Computed values

formula  space group  case  measured  functional  calculated band gap [eV]
Zr6GaZn  P-6m2  -  -  LDA  0.00
HfZrS4  P-3m1  +1.5% equibiaxial strain in (0001)  -  HSE06+D3(BJ)  1.76
KSrSb  F-43m  -  -  GW (G0W0@HSE06)  2.42
BeMgZn2S4  P-42m  -  -  PBEsol  2.88
Co2CuAl  Fm-3m  -  -  HSEsol  0.00
BaCaAsF  P4/nmm  -  -  HSE06  2.15
InLa2  Cmcm  -  -  HSE06  0.00
MgAl2Se4  I-4  -  -  LDA  2.61
Pd3InSn2  Cmmm  -  -  r2SCAN+rVV10  0.00
hexagonal diamond elemental silicon  -  -  band gap 1.2 eV (4-layer polytype, optical transmission)  QSGW  1.04
sphalerite (zinc monosulfide)  -  uniaxial strain ∥ [001]: +1%  unstrained ZnS (β, F-43m): band gap 3.6 eV (0 K)  PBEsol  2.06
SnGe3O4  P1  +2.25% biaxial strain in the (001) plane, other dimensions held  -  HSE06  2.35
SbS2  C2  -  -  DSH  1.62
CsSnFBr2  P21/m  at 6 GPa  -  HSE06  3.70
BeCN2  I-4m2  at 2.5 GPa  -  PBE0-1/3  6.43
wurtzite cadmium monosulfide  P6_3mc  uniaxial strain ∥ [0001]: -1%  unstrained CdS (P63mc): band gap 2.4 eV (bulk)  r2SCAN+D3(BJ)-ATM  1.69